Computed values

According to LAK, Al$_5$Co$_2$Ru$_3$ [#166] has an electronic DOS in a window of about ±0.2 eV centered on the Fermi energy of 0.450 states/eV per atom.
At the r2SCAN level, NiPtPdTe$_6$ [#149] shows an electronic DOS in a window of about ±0.2 eV centered on the Fermi energy of 0.429 states/eV per atom.
At the PBEsol level, Ni4CuIn [F-43m] shows a cell volume per atom of 12.2 Å³ per atom.
At the HSE06+D3 level, CS$_2$ [#60] shows a theoretical density of 1.389 g cm⁻³, a nearest-neighbor distance averaged over all atoms of 1.542 Å, a lattice parameter a of 6.097 Å, a b of 8.007 Å, a lattice parameter c of 7.459 Å and an average distance from the S site to its first coordination shell of 1.542 Å. Measurements on CS2 (phase not stated) find a density of 1.5539 g/cm³ (157.5 K).
At the r2SCAN level, Pd$_4$MnTiHf$_6$ [#107] (remark: not the ground state; doubtful) shows an electronic DOS in a window of about ±0.4 eV centered on the Fermi energy of 0.689 states/eV per atom, a spin polarization near the Fermi level of 6.78 % and a highest spin magnetic moment among all atomic sites of 3.680 μB.
At the r2SCAN level, Pt3Zn7 [Amm2] shows an electronic DOS in a window of about ±0.2 eV centered on the Fermi energy of 0.241 states/eV per atom.
According to vdW-DF2, CoPSiO [#26] has an electronic DOS in a window of about ±0.2 eV centered on the Fermi energy of 0.626 states/eV per atom, a spin polarization near the Fermi level of -72.22 % and a highest spin magnetic moment among all atomic sites of 1.338 μB.
According to HSE06, CrCa$_2$N$_3$ [#2] has a calculated minimum vertical band gap of 2.160 eV.
At the HSE06 level, B1 MgTe shows an onset energy of strong light absorption (abs. coeff. 10/μm) of 3.176 eV, a R(589 nm) of 25.09 %, a n(589 nm) of 3.007, an extinction coefficient at 589 nm of 0.000, a n(193 nm) of 2.007 and an extinction coefficient at 193 nm of 2.711.
According to DD-RSH-CAM, C$_5$H$_5$I$_3$GaN [#14] has a calculated band gap E$_g$ of 5.32 eV.
According to r²SCAN+D3(BJ), SnSe$_2$ [#166] has an elastic stiffness constant C$_{33}$ of 26.60 GPa, an elastic stiffness constant C$_{44}$ of 7.12 GPa and a ν$_H$ of 0.251.
At the PBEsol level, Ni$_5$Cr [#123] shows an E$_f$ of 0.01 eV per atom.
According to HSE06, CuLaGe [#194] (remark: doubtful: it includes the strain energy of another functional's geometry) has an E$_f$ of -0.78 eV per atom.
According to r²SCAN+rVV10, BaZrN2 [P4/nmm] (-1.5% uniaxial strain along [001]) has a cell volume per atom of 18.0 Å³ per atom.
At the GW (G0W0@HSE06) level, Na$_2$Se$_5$ [#12] (+1.5% shear strain between [001] and [010]) shows a calculated band gap E$_g$ of 1.47 eV.
At the PET-OMAD-S+D3(BJ) (machine-learned potential) level, MgS [P42/mnm] shows a cell volume per atom of 22.7 Å³ per atom. When MgS (Fm-3m) is measured, the volume is 17.61 Å³/atom (diffraction).
At the rev-vdW-DF2 level, ScSeCl [#59] shows a B$_0$ of 31 GPa.
At the PBEsol level, PdPtRhCr [#99] shows a cell volume per atom of 13.7 Å³ per atom.
According to HSE06, Pb₄Cu₄TeSSe₄ [P-1] has a calculated minimum vertical band gap of 0.791 eV.
According to PBEsol+SOC, Fe5GaSi2 [I4/mmm] has an electronic DOS in a window of about ±0.2 eV centered on the Fermi energy of 0.467 states/eV per atom, a highest spin magnetic moment among all atomic sites of 2.287 μB and a maximum absolute local orbital moment of 0.046 μB.
At the r2SCAN level, Co$_2$Ru$_5$ [#12] (spins parallel) shows a total magnetic moment per atom of 0.59 Bohr magnetons per atom.
At the LDA level, LuHBrI [#156] shows a calculated minimum vertical band gap of 3.003 eV.
At the HSE06 level, Al$_2$Co$_4$FeCr [#166] shows a total magnetic moment per atom of 1.20 Bohr magnetons per atom.
According to HSE06, PbSn$_3$O$_8$ [#71] has a calculated minimum vertical band gap of 1.868 eV.
At the HSE06 level, CaAs [P-62m] shows a calculated minimum vertical band gap of 1.593 eV.
According to RPA@r²SCAN, VCu2 [Cmcm] has an E$_f$ of 0.15 eV per atom.
According to r2SCAN, TaMo$_2$WO$_8$ [#10] has an electronic DOS in a window of about ±0.4 eV centered on the Fermi energy of 0.424 states/eV per atom.
According to HSE06+D3, SnAl$_2$I$_6$ [#146] has a calculated minimum vertical band gap of 2.958 eV.
According to PBEsol, Ta4RhSn [I422] (remark: without LO-TO splitting) has a top zone-centre optical mode of 296 cm⁻¹.
At the HSE06 level, NiZrSi$_3$ [#10] shows an electronic DOS in a window of about ±0.2 eV centered on the Fermi energy of 0.152 states/eV per atom.
At the r2SCAN level, GaPtLaN [#129] (-1.2% uniaxial strain along [100]) shows a cell volume per atom of 17.6 Å³ per atom.
According to OFR2, Zr3IrCo2 [P-3m1] (remark: not the ground state; doubtful: it includes the strain energy of another functional's geometry) has an E$_f$ of -0.52 eV per atom.